compound & space group & system & functional & remark & result & experimental value \\
\hline
Ge1 Hf2 O8 Zr1 & #25 & - & DFT-PBE & - & energy of formation -2.82 eV per atom & - \\
K1 O3 Ta1 & #148 & - & DFT-PBEsol & - & energy of formation -2.72 eV per atom & K1 O3 Ta1 (perovskite, Pm-3m): formation enthalpy -1408 kJ/mol, or -2.919 eV/atom (powder, calorimetry) \\
Mo1 O3 & #221 & - & DFT-r2SCAN & - & energy of formation -2.01 eV per atom & Mo1 O3 (orthorhombic, Pnma): formation enthalpy -1.93 eV/atom (298 K) \\
Cu2 O2 Sr1 & #141 & +1.6% biaxial strain parallel to (001) & DFT-PBE & - & volume 15.5 Å³ per atom & - \\
Ag1 Sb1 Se1 Te1 & #156 & +2% biaxial strain parallel to (0001), zero out-of-plane strain & MACE-MPA-0 (machine-learned potential) & - & lowest optical phonon at the zone centre (negative if imaginary) 32.41 cm⁻¹ & - \\
Co1 Mn3 Ni4 & #65 & +1.6% biaxial strain parallel to (001) & MEAM (force field) & doubtful: it relaxed to a cell whose proportions differ from the given one's by over 8% & energy relative to the unstrained cell 5.317 meV/atom; mean in-plane stress, positive in tension 4.551 GPa & - \\
Re1 V3 & #123 & - & DFT-r2SCAN & - & volume 13.5 Å³ per atom & - \\
Ni1 Pt1 Si2 V2 & #160 & - & DFT-PBE & - & net moment 0.33 μB per atom & - \\
Ga3 In1 N3 Sb1 & #25 & - & GFN1-xTB (tight binding) & - & lowest optical phonon at the zone centre (negative if imaginary) 47.29 cm⁻¹ & - \\
Ge1 Hf1 O4 & #4 & with the lattice vectors of GeTiO4 & DFT-PBE & - & theoretical smallest direct gap 4.263 eV & - \\
ordered W0.375Mo0.625N & #12 & uniaxially strained by +1% along [001] & DFT-PBEsol & - & volume 9.9 Å³ per atom & - \\
NbWS2Se2 & P-6m2 & - & PBE+D3(BJ) & - & density 7.193 g/cm³; mean distance to the nearest neighbour 2.501 Å; lattice constant a 3.275 Å; lattice constant c 12.40 Å; mean distance from the Nb site to its 6 nearest neighbours 2.568 Å & - \\
Ge2 Sb1 Sc1 Te5 & #156 & - & DFT-HSE06 & - & theoretical smallest direct gap 0.664 eV & - \\
WSi2 & Fm-3m & - & DFT-r2SCAN & doubtful & mean Fermi velocity 4.996 10⁵ m/s & - \\
Ru2Co3Ni3 & P4mm & - & DFT-PBEsol & - & volume 11.1 Å³ per atom & - \\
ordered ZnS0.5Te0.5 & #156 & -0.75% biaxial strain parallel to (11-20) & DFT-PBEsol & - & lowest optical phonon at the zone centre (negative if imaginary) 44.78 cm⁻¹ & - \\
B1 Ga5 N3 P3 & #8 & - & DFT-PBE & - & energy of formation -0.11 eV per atom & - \\
K1 La1 O6 Ti2 & #38 & - & DFT-HSE06 & - & theoretical band gap 3.34 eV & - \\
HfZrW2Si2 & P-62m & - & revTPSS & doubtful: it includes the strain energy of another functional's geometry & energy of formation -0.59 eV per atom & - \\
Re1 S1 Te1 & #187 & - & DFT-r2SCAN & doubtful: it includes the strain energy of another functional's geometry & energy of formation -0.03 eV per atom & - \\
ordered Si2.5Ge0.5N4 & #9 & +2.25% [001]/[010] shear strain & DFT-r2SCAN & doubtful & hole mass (harmonic mean over directions) 1.391 m_e & - \\
high-temperature V3O5 & - & -3% biaxial strain parallel to (001), zero out-of-plane strain & DFT (LDA) & - & density of states within about 0.4 eV of the Fermi level 0.741 states/eV per atom; spin polarisation near the Fermi level 42.77 %; largest spin moment on one atom 1.197 μB & unstrained V3O5 (P2/c): ordered moment 1.28 μB (for V, 1.5 K, neutron powder diffraction) \\
C3 Ge1 Pb4 & #156 & - & optB88-vdW & - & volume 22.7 Å³ per atom & - \\
Al4 Nb1 Ti3 & #47 & with the lattice vectors of NbTi3Si4 & DFT-PBE & - & density of states within about 0.2 eV of the Fermi level 0.738 states/eV per atom & - \\